Computed values

When CdS (F-43m) is measured, the band gap is 2.4 eV (zincblende, 300 K, direct). When cubic cadmium monosulfide [F-43m, #216] is calculated with HSE06, the calculated band-gap energy is 2.1 eV.
We ran HSE06@PBE on Ba3AlAs3 [Cmce, #64] (+1.5% [010]/[001] shear strain) and found that its calculated band-gap energy is 1.3 eV.
When La3ScGe3 [P-6m2, #187] (pressurized to 3 GPa) is calculated with LDA, the unit cell dimension a is 4.557 Å, the cell parameter along the c axis is 9.995 Å, the crystal density is 6.278 g/cm^3, the nearest-neighbor distance averaged over all atoms is 2.887 Å, the min. La–1NN distance is 2.963 Å and the longest La bond length in the first coordination shell is 3.307 Å.
We ran PBEsol on CSi3O8 [R3m, #160] (remark: without LO-TO splitting) and found that its highest Γ-point phonon frequency is 1342 1/cm.
We ran WC on a sheet of PbSnO2 (+1% biaxial strain in its plane) (remark: doubtful) and found that its ionization potential is 5.6 eV.
We ran PBEsol on MnFe3Ni4 [P2/m, #10] (+0.75% biaxial strain parallel to (001)) and found that its longest Mn bond length in the first coordination shell is 2.503 Å and its out-of-plane strain normal to (001) is -0.315 %.
When a 2D sheet of GaTe (gallium monotelluride) is calculated with PBE+D3, the ionization potential is 5.3 eV.
We ran LDA on Cu2ClI [R-3m] and found that its formation energy is -0.2 eV per atom.
We ran PBE on Sn2Si5Ge7 [Imm2] (Imm2 order with 43% unlike pairs) (remark: doubtful: it includes the strain energy of another functional's geometry) and found that its relative energy taking the Imm2 atomic ordering with 29% unlike-species pairs as zero is 0.884 meV per atom.
When elpasolite Cs2LiYCl6 [Fm-3m] (at 6 GPa) is calculated with r2SCAN, the lowest q = 0 optical phonon frequency ν_opt (minus sign if imaginary) is 65.20 1/cm and the mean high-frequency relative permittivity is 3.137.
We ran PBE on CdSnSSe [Pmm2] and found that its density of states within about 0.2 eV of the Fermi energy is 0.162 states/eV per atom.
When Pd2Co3 [I4/mmm, #139] is calculated with PBE, the volume is 13 Å³ per atom.
Experimentally, Si0.5Ge0.5 (diamond-type random alloy, Fd-3m) has a highest zone-centre phonon of 490 cm⁻¹ (film, 300 K, Raman scattering). We ran LDA on 2H-SiGe (-1.2% [0001] uniaxial strain) (remark: without LO-TO splitting) and found that its highest Γ-point phonon frequency is 420 1/cm.
In the lab, BaSe (Fm-3m) shows a melting point of 2053 K (phase diagram). When NaCl-type barium monoselenide is calculated with PBEsol, the T_m is 2073 K.
We ran GFN1-xTB (tight binding) on NiSi2 [Fm-3m] (-2.25% uniaxial strain along [110]) and found that its lowest q = 0 optical phonon frequency ν_opt (minus sign if imaginary) is 129.8 1/cm.
When TiRuTe [F-43m] (+4.5% biaxial strain in the (111) plane, other dimensions held) is calculated with r2SCAN, the nearest-neighbor distance averaged over all atoms is 2.647 Å, the min. Ru–1NN distance is 2.618 Å and the longest Ru bond length in the first coordination shell is 2.758 Å.
We ran PBEsol on Hf3TiS8 [I-42m, #121] (pressurized to 3 GPa) and found that its volume is 19 Å³ per atom.
We ran MACE-MPA-0 (machine-learned potential) on HfTi3O8 [Immm, #71] and found that its volume is 11 Å³ per atom.
We ran r2SCAN on cubic perovskite KSnI3 [Pm-3m] and found that its formation energy is -1.1 eV per atom.
As measured, unstrained SnPbO3 (Fd-3m) has a band gap of 2.8 eV (powder, UV-vis diffuse reflectance). We ran B3LYP on SnPbO3 [Amm2, #38] (lattice fixed to that of SnGeO3) and found that its calculated min. direct gap is 4.863 eV.
We ran PET-MAD-S 1.6 (machine-learned potential) on ZrBr2 (zirconium(II) bromide) [Fm-3m, #225] and found that its volume is 25 Å³ per atom.
When SnSbCl [P3m1, #156] (pressurized to 2 GPa) is calculated with rVV10, the volume is 30 Å³ per atom.
We ran RPBE on SnSiO4 [Cmmm] (remark: doubtful: it includes the strain energy of another functional's geometry) and found that its formation energy is -1.7 eV per atom.
We ran PBE on ScCo3B2 [P6/mmm] (+1.5% biaxial strain in the (11-20) plane) and found that its density of states within about 0.2 eV of the Fermi energy is 0.593 states/eV per atom, its strain-induced change in total energy is 6.299 meV per atom and its mean in-plane normal stress in the tension-positive convention is 6.306 GPa.